Compound; Space group; Case; measured; Method; Result
C1 N1 Ta4; P31m; -; -; DFT (PBEsol); formation energy -0.85 eV per atom
HfWN (hafnium tungsten nitride); Cm; -; -; DFT (PBE); formation energy -0.78 eV per atom
intermetallic CeRhIn5; P4/mmm; -3.6% (001) biaxial strain; unstrained CeRhIn5 (P4/mmm): ordered moment 0.75 μB (for Ce); PW91; "density of states within about 0.2 eV of the Fermi level 1.097 states/eV per atom; spin polarisation near the Fermi level 45.25 %; largest spin moment on one atom 0.521 μB"
Ga3AlN4 (gallium aluminum nitride); P-4m2; -; -; DFT (PBEsol); "density 5.445 g/cm³; mean distance to the nearest neighbour 1.927 Å; lattice constant a 3.161 Å; lattice constant c 8.916 Å; mean distance from the N site to its 4 nearest neighbours 1.934 Å"
AgCuAl; P3m1; at 6 GPa; -; DFT (r2SCAN); lowest optical phonon at the zone centre (negative if imaginary) 86.28 cm⁻¹
B2 N1 P1; P-6m2; -; -; DFT-LDA; bulk modulus 95 GPa
intermetallic Fe5Ni; P-3m1; -; -; MACE-MPA-0 (machine-learned potential); volume 11.8 Å³ per atom
W2Mo; P-3m1; -1.5% biaxial strain in the (0001) plane; -; DFT (PBEsol); "density of states within about 0.2 eV of the Fermi level 0.491 states/eV per atom; mean Fermi velocity 8.113 10⁵ m/s; mean in-plane stress, positive in tension -8.007 GPa"